Simulation summary

Task: estimate the GGA-PBEsol result for ZrNi6Si6 in No. 191 (uniaxially strained by -0.75% along [0001]).
Answer: average volume per atom 12.0 Å^3/atom

Task: estimate the PET-OMat-S (machine-learned potential) result for Ba3B2P4 in No. 19.
Answer: average volume per atom 30.2 Å^3/atom

Task: estimate the GGA-PBE result for MgScSe2I in No. 10.
Answer: average volume per atom 29.1 Å^3/atom

Q: What does optB86b-vdW give for Al4As3N in No. 215?
A: The average volume per atom is 19.2 Å^3/atom.

Task: estimate the Stillinger-Weber (force field) result for ordered CdS0.125Se0.875 in No. 6.
Answer: average volume per atom 27.3 Å^3/atom

Task: estimate the PBE+D3(BJ) result for VSe2 in P-3m1.
Answer: average volume per atom 18.8 Å^3/atom

Q: What does GGA-PBE give for BaRh2B2 in I4/mmm?
A: The average volume per atom is 17.6 Å^3/atom.
When it is measured, the volume is 17.24 Å³/atom (diffraction).

Q: What does r2SCAN meta-GGA give for α-Sn?
A: The average volume per atom is 35.4 Å^3/atom.
Measurements on it find a volume of 34.19 Å³/atom (diffraction).

Q: What does PET-OMAD-S (machine-learned potential) give for HfO2 in P6422?
A: The average volume per atom is 24.3 Å^3/atom.
As measured, HfO2 (P21/c) has a volume of 11.53 Å³/atom (diffraction).

Q: What does MACE-MPA-0 (machine-learned potential) give for rock-salt SnSe in Fm-3m?
A: The average volume per atom is 27.6 Å^3/atom.
When SnSe (Fm-3m) is measured, the volume is 27.27 Å³/atom (diffraction).

Q: What does MACE-MPA-0 (machine-learned potential) give for LaScO3 in R-3c?
A: The average volume per atom is 13.5 Å^3/atom.
As measured, LaScO3 (Pnma) has a volume of 13.31 Å³/atom (diffraction).

Task: estimate the PET-MAD-S 1.6 (machine-learned potential) result for CsCl-type MgPd in Pm-3m.
Answer: average volume per atom 15.7 Å^3/atom
When it is measured, the volume is 15.19 Å³/atom (diffraction).

Q: What does GGA-PBEsol give for ordered PtS0.75Se0.75Te0.5 in No. 6 (uniaxially strained by +0.8% along [010])?
A: The average volume per atom is 20.5 Å^3/atom.

Task: estimate the DFT-LDA result for Cd3S2Se in No. 156.
Answer: average volume per atom 24.8 Å^3/atom

Q: What does DFT-LDA give for B1 InN?
A: The average volume per atom is 12.5 Å^3/atom.
Experimentally, InN (P63mc) has a volume of 15.39 Å³/atom (diffraction).

Task: estimate the GGA-PBE result for SnSiO4 in C2221.
Answer: average volume per atom 17.4 Å^3/atom

Q: What does CHGNet 0.3.0+D3(BJ) (machine-learned potential) give for AuHO in No. 39 (biaxial ε∥ = -2.4%, (100) plane)?
A: The average volume per atom is 12.0 Å^3/atom.

Q: What does MACE-MPA-0 (machine-learned potential) give for PdCuTi4 in No. 123?
A: The average volume per atom is 18.5 Å^3/atom.

Task: estimate the GGA-PBE result for ZnSiO3 in No. 12.
Answer: average volume per atom 9.9 Å^3/atom
When ZnSiO3 (C2/c) is measured, the volume is 11.05 Å³/atom (diffraction).

Q: What does DFT-LDA give for SnMgO2 in No. 99 (at 2 GPa)?
A: The average volume per atom is 15.4 Å^3/atom.

Task: estimate the DFT-LDA result for ordered Sn2.5Ge0.5C2 in No. 160.
Answer: average volume per atom 17.6 Å^3/atom

Task: estimate the GGA-PBE result for BiMnO3 in R3m.
Answer: average volume per atom 13.0 Å^3/atom

Task: estimate the GGA-PBEsol result for 2H-ZnS (uniaxially strained by -2% along [11-20]).
Answer: average volume per atom 19.1 Å^3/atom
Measurements on unstrained ZnS (P63mc) find a volume of 19.81 Å³/atom (diffraction).

Task: estimate the DFT-LDA result for RuCoAl2 in No. 123.
Answer: average volume per atom 12.0 Å^3/atom

Task: estimate the MACE-MPA-0 (machine-learned potential) result for MoSnSi in No. 153.
Answer: average volume per atom 16.3 Å^3/atom

Task: estimate the r2SCAN+D3(BJ) result for ZrSe2 in I41/amd.
Answer: average volume per atom 26.2 Å^3/atom

Task: estimate the r2SCAN+rVV10 result for ordered In0.75Ga0.25Se0.75S0.25 in No. 156 (biaxial ε∥ = +3%, (0001) plane).
Answer: average volume per atom 28.4 Å^3/atom

Q: What does PBE+D3(BJ) give for trigonal Se in P3221?
A: The average volume per atom is 24.4 Å^3/atom.
As measured, Se (P3221) has a volume of 27.10 Å³/atom (diffraction).

Q: What does GGA-PBEsol give for Sc2AlN3 in No. 139?
A: The average volume per atom is 10.4 Å^3/atom.

Task: estimate the GGA-PBEsol result for GeMoO5 in No. 31 (uniaxially strained by -1.5% along [010]).
Answer: average volume per atom 12.1 Å^3/atom

Q: What does SevenNet-l3i5 (machine-learned potential) give for ordered SrZr0.5Ti0.5O3 in No. 25?
A: The average volume per atom is 13.8 Å^3/atom.

Q: What does r2SCAN meta-GGA give for In2Ga3AlAs6 in No. 156 (biaxial ε∥ = -0.5%, (0001) plane)?
A: The average volume per atom is 24.5 Å^3/atom.